Relaxed structures from a DFT study of interstitial Cu in SiO2 (P3221)

They can include metastable forms and reference structures, such as a clean host or a free molecule. Learned potentials proposed many of the starting structures, and made any amorphous part.

A periodic cell (CuO48Si24, charge +1), relaxed in r2SCAN with forces of up to 0.15 eV/Å left:
73
Lattice="-4.9196 -8.521 0 -9.8392 0 0 0 0 -10.8317" pbc="T T T"
Si -8.509 -6.267 -10.808
Si -13.347 -6.099 -10.828
Si -11.087 -2.19 -10.826
Cu -14.562 -8.466 -10.707
O -7.054 -5.974 -10.169
O -9.612 -1.875 -10.165
O -4.623 -1.773 -10.161
O -11.919 -5.906 -10.141
O -4.587 -6.661 -9.71
O -7.102 -2.509 -9.714
O -9.503 -6.767 -9.637
O -2.215 -2.639 -9.643
Si -10.951 -6.511 -8.98
Si -6.065 -6.468 -8.999
Si -8.524 -2.323 -8.999
Si -3.649 -2.283 -8.98
O -11.558 -7.896 -8.427
O -6.512 -7.914 -8.434
O -9.02 -3.705 -8.356
O -4.19 -3.639 -8.314
O -8.485 -1.146 -7.897
O -3.493 -1.123 -7.873
O -10.879 -5.445 -7.773
O -6.008 -5.413 -7.797
Si -12.474 -8.514 -7.241
Si -7.462 -8.504 -7.247
Si -9.951 -4.281 -7.155
Si -5.1 -4.256 -7.132
O -13.424 -7.371 -6.612
O -8.367 -7.317 -6.643
O -10.875 -3.1 -6.572
O -6.059 -3.124 -6.51
O -6.612 -0.599 -6.08
O -1.623 -0.592 -6.069
O -9.013 -4.864 -5.977
O -4.152 -4.88 -5.987
Si -13.439 -6.282 -5.412
Si -8.464 -6.273 -5.413
Si -10.953 -1.974 -5.412
Si -6.076 -1.955 -5.389
O -11.946 -6.068 -4.839
O -9.5 -1.726 -4.758
O -4.587 -1.708 -4.816
O -7.021 -6.052 -4.728
O -9.48 -6.853 -4.293
O -2.129 -2.467 -4.254
O -4.551 -6.802 -4.209
O -7.036 -2.401 -4.167
Si -10.943 -6.572 -3.683
Si -3.604 -2.245 -3.651
Si -6.013 -6.557 -3.572
Si -8.52 -2.212 -3.572
O -11.502 -7.928 -3.008
O -4.158 -3.634 -3.048
O -6.528 -7.942 -2.91
O -9.033 -3.606 -2.948
O -10.866 -5.464 -2.51
O -5.939 -5.448 -2.393
O -3.546 -1.166 -2.44
O -8.497 -1.095 -2.386
Si -12.397 -8.503 -1.811
Si -9.963 -4.318 -1.842
Si -5.046 -4.228 -1.842
Si -2.597 -0.041 -1.798
O -10.984 -3.248 -1.181
O -5.991 -3.099 -1.19
O -8.404 -7.419 -1.105
O -13.305 -7.319 -1.108
O -9.042 -4.909 -0.657
O -4.04 -4.759 -0.678
O -1.665 -0.738 -0.627
O -6.556 -0.593 -0.639
Si -6.063 -1.998 -0.011

A periodic cell (CuO48Si24, charge -1), relaxed in r2SCAN with forces of up to 0.31 eV/Å left:
73
Lattice="-4.9196 -8.521 0 -9.8392 0 0 0 0 -10.8317" pbc="T T T"
Cu -14.597 -8.348 -10.816
Si -13.514 -6.415 -10.825
Si -11.134 -2.277 -10.822
Si -8.442 -6.283 -10.736
O -11.952 -6.11 -10.238
O -4.672 -1.724 -10.189
O -6.994 -6.008 -10.098
O -9.695 -1.907 -10.146
O -7.151 -2.463 -9.78
O -2.313 -2.732 -9.678
O -9.48 -6.75 -9.597
O -4.408 -6.105 -9.218
Si -10.998 -6.536 -9.047
Si -8.556 -2.292 -9.033
Si -3.716 -2.269 -9.011
Si -5.942 -6.375 -8.903
O -6.34 -7.883 -8.385
O -9.023 -3.676 -8.365
O -11.465 -7.924 -8.346
O -4.375 -3.48 -8.22
O -3.41 -1.071 -7.982
O -10.929 -5.41 -7.865
O -8.467 -1.156 -7.891
O -6.245 -5.356 -7.652
Si -7.376 -8.491 -7.306
Si -9.979 -4.291 -7.212
Si -7.526 -0.012 -7.229
Si -5.206 -4.262 -7.085
O -8.319 -7.319 -6.741
O -13.392 -7.416 -6.562
O -10.888 -3.122 -6.566
O -6.145 -3.182 -6.346
O -6.609 -0.638 -6.053
O -1.642 -0.627 -6.069
O -9.037 -4.888 -6.045
O -4.155 -4.906 -6.029
Si -8.456 -6.294 -5.511
Si -13.447 -6.291 -5.404
Si -10.97 -2.002 -5.404
Si -6.102 -1.966 -5.302
O -11.976 -6.067 -4.776
O -7.053 -6.073 -4.759
O -4.593 -1.772 -4.769
O -9.524 -1.757 -4.738
O -9.491 -6.94 -4.471
O -4.611 -6.816 -4.253
O -2.142 -2.495 -4.244
O -7.061 -2.359 -4.074
Si -10.891 -6.66 -3.723
Si -6.051 -6.552 -3.584
Si -3.609 -2.291 -3.598
Si -8.545 -2.131 -3.503
O -11.319 -8.107 -3.16
O -6.568 -7.937 -2.916
O -4.103 -3.672 -2.945
O -9.014 -3.508 -2.825
O -10.616 -5.549 -2.591
O -6.014 -5.391 -2.473
O -3.559 -1.155 -2.446
O -8.539 -0.931 -2.423
Si -12.353 -8.35 -1.905
Si -9.903 -4.37 -1.798
Si -5.048 -4.295 -1.767
Si -2.596 -0.057 -1.778
O -12.875 -6.877 -1.603
O -5.988 -3.087 -1.214
O -11.004 -3.382 -1.135
O -8.367 -7.441 -1.04
O -1.705 -0.849 -0.657
O -6.578 -0.557 -0.717
O -8.957 -4.925 -0.616
O -4.207 -4.913 -0.575
Si -6.102 -1.951 -0.078

A periodic cell (CuO48Si24, atomic moments summing to 0.6 μB), relaxed in r2SCAN:
73
Lattice="-4.9196 -8.521 0 -9.8392 0 0 0 0 -10.8317" pbc="T T T"
Si -8.476 -6.193 -10.83
Si -6.181 -2.132 -10.809
O -12.1 -5.911 -10.175
O -9.564 -1.702 -10.178
O -7.052 -5.948 -10.107
O -4.724 -1.995 -10.103
Cu -8.945 -8.519 -9.97
O -4.64 -6.832 -9.658
O -9.641 -6.502 -9.702
O -7.181 -2.617 -9.652
O -2.148 -2.564 -9.741
Si -6.07 -6.551 -8.97
Si -11.102 -6.392 -9.014
Si -3.562 -2.366 -8.999
Si -8.608 -2.254 -9.001
O -11.525 -7.842 -8.433
O -6.569 -7.94 -8.314
O -4.018 -3.77 -8.344
O -9.198 -3.594 -8.342
O -8.443 -1.121 -7.862
O -5.949 -5.452 -7.79
O -11.063 -5.347 -7.79
O -3.487 -1.305 -7.758
Si -12.42 -8.492 -7.243
Si -5.009 -4.296 -7.177
Si -10.081 -4.233 -7.155
Si -2.629 -0.044 -7.188
O -8.544 -7.42 -6.628
O -13.332 -7.343 -6.581
O -5.929 -3.094 -6.615
O -10.984 -3.098 -6.464
O -9.1 -4.905 -6.063
O -6.534 -0.592 -6.105
O -4.122 -4.873 -5.956
O -1.715 -0.581 -5.967
Si -8.559 -6.298 -5.455
Si -13.424 -6.276 -5.371
Si -6.034 -1.978 -5.448
Si -1.178 -1.955 -5.32
O -7.067 -6.085 -4.878
O -4.6 -1.739 -4.754
O -11.984 -6.054 -4.686
O -9.534 -1.704 -4.746
O -9.517 -6.798 -4.254
O -4.609 -6.832 -4.255
O -7.069 -2.483 -4.314
O -2.152 -2.444 -4.127
Si -6.094 -6.576 -3.683
Si -10.947 -6.557 -3.552
Si -8.509 -2.259 -3.628
Si -3.642 -2.229 -3.548
O -6.622 -7.96 -3.053
O -9.037 -3.661 -3.035
O -11.445 -7.946 -2.896
O -4.178 -3.621 -2.935
O -6.057 -5.431 -2.541
O -10.845 -5.441 -2.389
O -8.413 -1.185 -2.423
O -3.627 -1.101 -2.382
Si -7.548 -8.475 -1.829
Si -5.156 -4.298 -1.844
Si -9.922 -4.246 -1.813
Si -7.498 -0.039 -1.76
O -8.39 -7.182 -1.31
O -6.125 -3.178 -1.199
O -10.87 -3.087 -1.211
O -13.356 -7.405 -1.146
O -4.27 -4.935 -0.659
O -1.64 -0.587 -0.709
O -8.945 -4.775 -0.642
O -6.61 -0.688 -0.564
Si -3.683 -6.278 -0.002
Si -1.151 -1.976 -0.046
